Computed values

Task: estimate the sX-LDA result for monoclinic MgSc₂HfN₄ (space group #10).
Answer: calculated band gap 0.40 eV

Q: What does HSE06+D3(BJ) give for monoclinic NbOBrI₂ (space group #12) (+1% biaxial strain in the (010) plane)?
A: The calculated band gap is 1.40 eV.

Task: estimate the evGW0@r2SCAN result for rhombohedral NaLiTa₂O₆ (space group #146) (R3 order with 50% unlike pairs).
Answer: calculated band gap 4.64 eV

Q: What does HSE06 give for PbZn5S5Se (space group P3m1) (on the lattice of HgZn5S5Se)?
A: The calculated band gap is 1.64 eV.

Task: estimate the r2SCAN result for tetragonal Ca₃HfTiO₇ (space group #107) (at 16 GPa).
Answer: calculated band gap 2.37 eV

Q: What does HSE06+D3(BJ) give for triclinic C₅H₅NSe₃ (space group #2)?
A: The calculated band gap is 1.39 eV.

Q: What does HSE06 give for CdZnSe2 (space group P3m1) (-3.6% biaxial strain in the (0001) plane, other dimensions held)?
A: The calculated band gap is 1.56 eV.
As measured, unstrained CdZnSe2 (alloy, F-43m) has a band gap of 2.1 eV (experimental value quoted from Adachi's 2009 compilation).

Task: estimate the HSE06 result for orthorhombic tridymite (silicon(IV) oxide) (space group #20).
Answer: calculated band gap 7.40 eV
Measurements on SiO2 (quartz, P3121) find a band gap of 9.3 eV (single crystal, 298 K, indirect).

Q: What does optB88-vdW give for tetragonal Ir₃Pt₄Cu (space group #123) (on the lattice of Co3Pt4Cu)?
A: The calculated band gap is 0.00 eV.

Task: estimate the SCC-DFTB (tight binding) result for hexagonal diamond elemental silicon (-3.6% biaxial strain in the (11-20) plane).
Answer: calculated band gap 1.39 eV
As measured, unstrained Si (4-layer polytype, P63/mmc) has a band gap of 1.2 eV (optical transmission).

Q: What does HSE06 give for HgMg2S2Te (space group P3m1) (+0.5% uniaxial strain along [0001])?
A: The calculated band gap is 0.37 eV.

Task: estimate the LDA result for trigonal Cd₃Zn₅S₆Te₂ (space group #156) (remark: doubtful: the gap is so narrow that the bands may be crossed or inverted).
Answer: calculated band gap 0.05 eV

Task: estimate the PBEsol+D3(BJ) result for orthorhombic C₅H₃I₂N (space group #42) (at 1 GPa).
Answer: calculated band gap 2.47 eV

Q: What does HSE06 give for trigonal K₂MgCoH₆ (space group #164) (at 2.5 GPa)?
A: The calculated band gap is 0.00 eV.

Task: estimate the WC result for Mn5Rh (space group Amm2).
Answer: calculated band gap 0.00 eV

Task: estimate the HSE06 result for rhombohedral La₃Zr₃Pd₈ (space group #146) (on the lattice of La3Y3Pd8).
Answer: calculated band gap 0.00 eV